Simulation summary

Crystal; Symmetry; Theory; Remark; Result; observed
CaZnN; P4/nmm, No. 129; r2SCAN; -; net moment 0.00 μB per atom; -
claudetite II (arsenious oxide); -; r2SCAN+D4; -; "density 4.05 g/cm³; energy above competing phases 5 meV/atom"; density 4020 kg/m³ (monoclinic (claudetite II))
Li2PbO3 (lithium metaplumbate); Immm, No. 71; r2SCAN; -; "density 7.02 g/cm³; cohesive energy 3.99 eV/atom"; -
Ta2Be17; R-3m, No. 166; r2SCAN; -; net moment 0.00 μB per atom; -
NiTi2Te4; C2/m; PBE; -; bulk modulus 63 GPa; -
Ti3Ni3AlSi2; P-62m, No. 189; r2SCAN; -; volume 13.3 Å³ per atom; -
TlAuS; Cmcm, No. 63; HSE06; -; calculated least direct gap 1.09 eV; -
Cs3AgF6; I4/mmm, No. 139; r2SCAN+rVV10; -; net moment 0.00 μB per atom; -
Cu2ZnI4; I-4; HSE06; -; calculated band gap 2.99 eV; Cu2ZnI4 (I-42m): band gap 3.1 eV (film, optical absorption)
K2HgI4; Fd-3m, No. 227; r2SCAN+rVV10; -; bulk modulus 15 GPa; -
LaAuAl; P-62m; r2SCAN; -; "density 8.59 g/cm³; energy above competing phases 25 meV/atom; cohesive energy 4.44 eV/atom; states at Fermi level 0.41 per eV per atom"; -
MnFe4S7; C2, No. 5; r2SCAN; -; volume 21.2 Å³ per atom; -
PtRhO4; P21/c, No. 14; r2SCAN; -; volume 10.5 Å³ per atom; -
Ir3HgB2; P6/mmm; r2SCAN; -; "shear modulus 91 GPa; Young's modulus 243 GPa"; -
Ag2ReI2Cl4; I4/mmm, No. 139; r2SCAN+rVV10; -; volume 27.1 Å³ per atom; -
PbCl2 (plumbous chloride); Fm-3m, No. 225; DD-RSH-CAM with spin-orbit coupling; -; calculated band gap 4.52 eV; PbCl2 (Pnma): band gap 4.86 eV (probably a direct gap, at an unstated temperature, from optical spectra, on microcrystals embedded in NaCl)
NaSrAs; F-43m, No. 216; r2SCAN; -; volume 31.1 Å³ per atom; NaSrAs (P-62m): volume 27.04 Å³/atom (diffraction)
Tl3BaCl5; I4/mmm; r2SCAN; -; volume 30.4 Å³ per atom; -
NiPt(CN)4; Cmmm; r2SCAN; -; "density 3.46 g/cm³; energy above competing phases 259 meV/atom; cohesive energy 5.77 eV/atom"; -
Lu2ZrO4(SeO4); I-42m, No. 121; r2SCAN; -; volume 11.8 Å³ per atom; -
pyrite-type zinc diselenide; -; r2SCANh; -; "calculated least direct gap 1.98 eV; density 5.93 g/cm³; energy above competing phases 134 meV/atom"; -
anti-Ruddlesden–Popper Ba4As2O; I4/mmm, No. 139; r2SCANh; -; "calculated least direct gap 1.41 eV; density 5.16 g/cm³; energy above competing phases -21 meV/atom"; -
LaSc(BO3)2; R-3c, No. 167; PBE; -; energy of formation -3.05 eV per atom; -
TmMgAg2Al2; C2221, No. 20; r2SCAN; 4f levels left out; calculated band gap 0.00 eV; -